According to SCAN, MgPt$_4$PdSb in P4/mmm, No. 123 (-1.5% biaxial strain in the (001) plane) has a density of states within about 0.2 eV of the Fermi level of 0.357 states/eV per atom.
At the PBEsol+SOC level, VMnCo$_6$ in P$\bar{6}$m2, No. 187 shows a density of states within about 0.2 eV of the Fermi level of 1.287 states/eV per atom.
At the PET-OMAD-S (machine-learned potential) level, Sc2AsSb in R-3m (+0.75% biaxial strain in the (10-10) plane) shows an energy relative to the unstrained cell of 0.884 meV/atom and a mean in-plane stress, positive in tension of 0.884 GPa.
At the DFT-PBEsol level, Y$_5$ScFe$_2$O$_2$ in Amm2, No. 38 (on the lattice of Y5ScGa2O2) (remark: doubtful) shows a density of states within about 0.2 eV of the Fermi level of 0.923 states/eV per atom, a spin polarisation near the Fermi level of -5.89 % and a largest spin moment on one atom of 1.869 μB.
According to DFT-HSE06, Li$_2$CrBr$_4$ in C2/m, No. 12 has a lattice constant a of 7.950 Å, a lattice constant b of 10.72 Å, a lattice constant c of 3.969 Å, a density of 3.792 g/cm³, a mean distance to the nearest neighbour of 2.593 Å and a β of the conventional cell of 93.68 °.
At the DFT-r2SCAN level, LaY2Co2B2C3 in I4/mmm (remark: doubtful: it includes the strain energy of another functional's geometry) shows a formation energy of -0.31 eV/atom.
According to vdW-DF2, Ca$_2$NCl in R$\bar{3}$m, No. 166 has a calculated smallest direct gap of 2.513 eV.
At the MACE-MPA-0+D3(BJ) (machine-learned potential) level, zinc blende MgSe shows a volume of 26.1 Å³/atom.
According to MACE-MPA-0 (machine-learned potential), PbSi$_4$O$_9$ in C2, No. 5 has a formation energy of -2.66 eV/atom.
According to HISS, TiMoIr4Ag2 in P-4m2 has a density of states within about 0.2 eV of the Fermi level of 0.371 states/eV per atom.
As measured, SiO2 (P63/mmc) has a volume of 15.23 Å³/atom (diffraction). At the PBEsol+D3 level, β-tridymite SiO$_2$ shows a volume of 17.3 Å³/atom.
At the r2SCAN+D3(BJ) level, MgHg5SeTe5 in P3m1 (remark: doubtful: it includes the strain energy of another functional's geometry) shows a formation energy of -0.37 eV/atom.